Computed values

strontium pyroantimonate weberite | HSE | E_form -2.15 eV/atom
Nb4Ir4Ga2BiSb (I-4) | mBEEF | E_form -0.61 eV/atom
Rb4TeSeS4 (Cm) | optB88-vdW | E_form -1.01 eV/atom
Pd2AuAgSn (P3m1) | MACE-MPA-0 (machine-learned potential) | E_form -0.21 eV/atom
In2AlGaS4 (I-42m) | rVV10 | E_form -0.80 eV/atom
SrSiAs2 (I-42d) | PET-MAD-S 1.6+D3(BJ) (machine-learned potential) | E_form -0.78 eV/atom
Zr4Ta4AgAu3 (I4mm) | HSE | E_form -0.27 eV/atom
SnGe3RuP4 (P1) | GGA-PBEsol | E_form -0.21 eV/atom
Hf3Mo2Pd (P4/mmm) | BLYP (remark: doubtful: it includes the strain energy of another functional's geometry) | E_form -0.31 eV/atom
V6PtCd (Pm-3) | MS-PBEl | E_form -0.13 eV/atom
NiRh2Zn3 (P4/mmm) | r²SCAN | E_form -0.38 eV/atom
In3B2P2Sb3 (R3m) | r²SCAN | E_form 0.30 eV/atom
LiZnAs (P63mc) | MS-B86bl | E_form -0.49 eV/atom
magnesium bromide (R-3m) | PET-MAD-S 1.6+D3(BJ) (machine-learned potential) | E_form -1.92 eV/atom; vs experiment: MgBr2 (P-3m1): formation enthalpy = -524.2 kJ/mol (powder, 298 K, solution calorimetry)
RbLiH2I4 (I222) | MACE-MPA-0 (machine-learned potential) | E_form -0.82 eV/atom
PbCdSn2Se4 (Pmmm) | r²SCAN | E_form -0.53 eV/atom
AlInGaBSb3As (Pm) | GGA-PBEsol | E_form 0.12 eV/atom
LiPd2Sn (Fm-3m) | optB86b-vdW | E_form -0.64 eV/atom
YLaRu2Sn2 (P4mm) | MACE-MPA-0 (machine-learned potential) | E_form -0.53 eV/atom
PtZn2 (I4/mmm) | rMS-RPBEl (remark: doubtful: it includes the strain energy of another functional's geometry) | E_form -0.33 eV/atom
Be2Si2PSb3 (C2) | mBEEF | E_form -0.05 eV/atom
NaCu3O2 (P-3m1) | LAK (remark: doubtful: it includes the strain energy of another functional's geometry) | E_form -0.77 eV/atom
HfAg5 (P-62m) | GGA-PBEsol | E_form -0.01 eV/atom
Ti4NbCu3 (P4/mmm) | r²SCAN (remark: doubtful) | E_form -0.05 eV/atom